Calculated properties

formula, symmetry, system, functional, remark, result, measured
Nb4VRu, Cmmm, -, PET-OMAD-S (machine-learned potential), -, mean atomic volume 16.0 Å³/atom, -
GaAlCu₂O₄, "Imm2, orthorhombic", -, SevenNet-l3i5 (machine-learned potential), -, formation energy -1.70 eV/atom, -
NbTi₄ZrN₆, "P3m1, trigonal", "neutral O interstitial defect (Oᵢ), 48-atom cell", DFT (PBEsol), -, electronic density of states near the Fermi level (within about 0.4 eV) 0.372 states/eV per atom, -
Al₄RhIr, "C2/m, monoclinic", "(010) face, 5.4 Å film", r²SCAN+SOC, -, work function 4.75 eV, -
VMgO₃, "Cmcm, orthorhombic", -, r²SCAN+rVV10, -, electron effective mass 2.29 m_e, -
Ag3PSe4, Pmn21, -, DD-PBE0, -, theoretical widest band gap in the vicinity of the Fermi level 1.203 eV; theoretical electronic gap between occupied and empty levels 1.203 eV, -
La5Zn4Al, P4/mmm, "(101) surface, 10.9 Å film", hybrid DFT (HSE06), -, work function 3.06 eV, -
Sn3Si2, Imm2, -, AM05, -, electronic density of states near the Fermi level (within about 0.4 eV) 0.094 states/eV per atom, -
Pt₂Ti₂Mg, "P4/mbm, tetragonal", "(100) face, 11.3 Å film", DFT (PBEsol), -, work function 4.12 eV, -
anti-CdI2-type Ti2O, P-3m1, "P substituting for O, 1 in 9", DFT (r2SCAN), -, electronic density of states near the Fermi level (within about 0.4 eV) 0.416 states/eV per atom, -
SnNiNb, "F4̄3m, cubic", -, DFT (r2SCAN), -, mean atomic volume 17.8 Å³/atom, -
Al₅Co, "P3̄m1, trigonal", "Pb replacing Al (Pb_Al) (site 2 of 3), 1 in 20", DFT (PBEsol), -, unit cell dimension a 2.850 angstrom; c lattice constant 13.06 angstrom; average distance from the impurity site to the 3 nearest atoms 2.626 angstrom; volume change per atom 3.732 %, -
RhCsSe₂, "P3̄m1, trigonal", "(112̄0) face, 11.6 Å film", DFT (r2SCAN), -, surface energy per unit area 0.45 J m-2, -
GaIn₆P₄As₃, "Cm, monoclinic", "neutral vacancy on the As sublattice (V_As) (next to 1 Ga and 3 In), 42-atom cell", hybrid DFT (HSE06), doubtful, net magnetic moment of the simulation cell (spin only) 0.500 μB; largest local spin magnetic moment μ_spin 0.090 μB, -
CdTlRbSe₂, "C2/m, monoclinic", -, PBEsol+D3(BJ), -, hole effective mass m_h* harmonically averaged over directions 0.956 m_e, -
MoTa₂, "C2/m, monoclinic", "(100) face, 12.0 Å film", HSEsol, -, theoretical E_gap 0.00 eV, -
M'-TaYO₄, "P2/c, monoclinic", "Sn replacing Y (Sn_Y), 1 in 4", DFT (PBEsol), doubtful, net magnetic moment of the simulation cell (spin only) 0.318 μB; largest local spin magnetic moment μ_spin 0.071 μB, -
Ta2N, P-31m, "neutral H interstitial, 27-atom cell, N-rich", DFT (PBEsol), -, E_f 0.08 eV, -
Zn₄CdS₃Te₂, "Imm2, orthorhombic", "(010) face, 8.1 Å film", hybrid DFT (HSE06), -, theoretical E_gap 1.83 eV, -
CaPtN, P42/mmc, -, DFT (PBEsol), -, electronic density of states near the Fermi level (within about 0.4 eV) 0.295 states/eV per atom, -
NpSeO₅, "P2₁/m, monoclinic", -, rVV10, -, mean atomic volume 15.2 Å³/atom, "volume = 15.07 Å³/atom (296 K, diffraction)"
BiSn₅Se₆, "C2/m, monoclinic", "(010) face, 12.4 Å film", DFT (PBEsol), -, surface energy per unit area 0.34 J m-2, -
Bi₂ZnBa₂, "Cmc2₁, orthorhombic", -, MACE-MPA-0 (machine-learned potential), -, mean atomic volume 39.6 Å³/atom, "Bi2ZnBa2 (Ibam): volume = 36.96 Å³/atom (200 K, diffraction)"
Ga₃FeMg₂, "P6₃/mmc, hexagonal", "neutral Ga-on-Fe antisite (Ga_Fe), 36-atom cell, from the pure elements", DFT (PBEsol), -, E_f 0.14 eV, -